{"formula": "tetragonal AuLa2Ba", "sg": "P4mm", "xc": "HSE06 hybrid DFT", "computed band gap Eg [eV]": 0.00}
{"formula": "rhombohedral NaNCO", "sg": "R3m", "xc": "LAK", "average volume per atom [A^3/atom]": 13.2, "experimental value": "volume 13.93 Å³/atom (diffraction)"}
{"formula": "MgNb2Ni3", "sg": "P4/mmm", "xc": "DFT (PBEsol)", "B0 [GPa]": 157}
{"formula": "tetragonal CuCaTeF", "sg": "P4/nmm", "case": "-1.5% biaxial strain in the (001) plane", "xc": "r²SCANh", "computed Eg (direct) [eV]": 2.867, "strain energy [meV atom⁻¹]": 2.775, "mean in-plane stress σ∥ (positive = tensile) [GPa]": -1.611}
{"formula": "rhombohedral ordered Cd0.2Hg0.6Zn0.2S", "sg": "R3m", "case": "at 1.5 GPa", "xc": "Stillinger-Weber (force field)", "remark": "without LO-TO splitting", "ω_max(Γ) [cm^-1]": 458}
{"formula": "orthorhombic FeNbW", "sg": "Imma", "xc": "HSE06 hybrid DFT", "remark": "doubtful", "B0 [GPa]": 196}
{"formula": "GeSe", "sg": "Pmmn", "xc": "rVV10", "maximum zone-centre vibrational frequency of the computational cell [cm^-1]": 108.8}
{"formula": "tetragonal Sn3CuBa", "sg": "I4mm", "case": "-0.5% biaxial strain in the (100) plane", "xc": "optB88-vdW", "average volume per atom [A^3/atom]": 27.9}
{"formula": "orthorhombic TlLiNa2I4", "sg": "Cmmm", "case": "-1% biaxial strain in the (010) plane", "xc": "DFT (PBEsol)", "remark": "without LO-TO splitting", "ω_max(Γ) [cm^-1]": 215}
{"formula": "tetragonal Bi2MgSrCs2", "sg": "P-4m2", "xc": "DFT (PBEsol)", "harmonic mean of the directional hole effective masses [mₑ]": 0.796, "arithmetic mean of the Voigt and Reuss shear moduli [GPa]": 8.55, "VRH-averaged elastic modulus E [GPa]": 21.93, "C11 [GPa]": 32.24, "C12 [GPa]": 10.32}
{"formula": "LuInP2O8", "sg": "I-4m2", "xc": "vdW-DF", "electron effective mass [mₑ]": 0.49}
{"formula": "CuS2", "sg": "Pnnm", "xc": "HSE06 hybrid DFT", "mean density of states in a window of roughly ±0.2 eV centred on EF [states/eV per atom]": 0.341}
{"formula": "tetragonal NbHf3CN2", "sg": "I4mm", "xc": "r2SCAN meta-GGA", "ρph(300 K) in the ab plane [μΩ-cm]": 43.14, "ρph(300 K) along c [μΩ-cm]": 42.06, "λe-ph": 0.520, "electron mean free path λ (300 K) [nm]": 4.133}
{"formula": "CaSrSeTe", "sg": "R3m", "xc": "DFT (PBEsol)", "wavenumber of the lowest-lying optical phonon at the Brillouin zone centre (negative if imaginary) [cm^-1]": 98.77, "average electronic part of the relative permittivity": 6.189, "direction-averaged n(0)": 2.488, "birefringence (ne − no)": -0.009}
{"formula": "trigonal ordered Mg0.125Cd0.25Zn0.625S", "sg": "P3m1", "xc": "r2SCAN meta-GGA", "electron effective mass [mₑ]": 0.20}
{"formula": "tetragonal Hf2GeN4", "sg": "I-42d", "xc": "r²SCAN+D3(BJ)", "low-frequency dielectric constant": 27.1}